compound  space group  system  theory  volume [Å³ per atom]  measured
Al2ScN3 (aluminum scandium nitride)  P3m1, no. 156  -  DFT-PBEsol  11.6  -
L10 GaTi  -  +2.4% equibiaxial strain in (001)  DFT-PBEsol  15.4  -
MnI2  C2/m  +0.8% uniaxial strain along [010]  DFT (LDA)  31.0  -
zinc blende GaAs  F-43m, no. 216  -2.4% equibiaxial strain in (001)  DFT-PBE  23.1  unstrained GaAs (F-43m): volume = 22.59 Å³/atom (diffraction)